First-principles data

Compound & Space group & Case & Functional & Remark & Theoretical band-gap energy [eV] & measured \\
\hline
stannite Cu2ZnGeS4 & - & +1.6% uniaxial strain along [001] & HSE06 & - & 1.70 & unstrained Cu2ZnGeS4 (stannite, I-42m): band gap = 2.25 eV (300 K, direct) \\
PbCd3TeSSe2 & Cm & - & HSE06 & - & 1.99 & - \\
MgAg2GeSSe3 & Cm, No. 8 & on the lattice of MgAg2SiSSe3 & r2SCAN & - & 0.79 & - \\
NaZnSO4F & C2/c, No. 15 & - & r²SCAN+D3(BJ)-ATM & - & 5.37 & - \\
AuCd5 & P-62m, No. 189 & - & WC & - & 0.00 & - \\
Pd3RuSi8 & Pm-3m, No. 221 & - & HSE06 & - & 0.00 & - \\
WTaNb2C2 & P3m1, No. 156 & - & HSE06 & - & 0.00 & - \\
LaRh & P21/m, No. 11 & - & HSE12+SOC & - & 0.00 & - \\
ZrHf3C4 & Pmmm, No. 47 & on the lattice of ZrNb3C4 & HSEsol & - & 0.00 & - \\
GaAl4N5 & I-4, No. 82 & - & HSE06 & - & 4.59 & - \\
LiTiRhGe & F-43m & - & HSE06 & - & 1.89 & - \\
Ga2AlSbAs2 & C222 & - & r2SCAN & - & 0.00 & - \\
Mg2Zn4SeTe5 & P3m1, No. 156 & - & r2SCAN & - & 1.24 & - \\
BaCaTe2 & P4/mmm, No. 123 & - & HSE06 & - & 2.34 & - \\
PbCl2 & P21/m & +1.5% biaxial strain in the (100) plane & HSE06 & - & 4.39 & PbCl2 (Pnma): band gap = 4.86 eV (probably a direct gap, at an unstated temperature, from optical spectra, on microcrystals embedded in NaCl) \\
SnSi3 & Imm2, No. 44 & -0.8% uniaxial strain along [001] & LDA & doubtful: the gap is so narrow that the bands may be crossed or inverted & 0.10 & - \\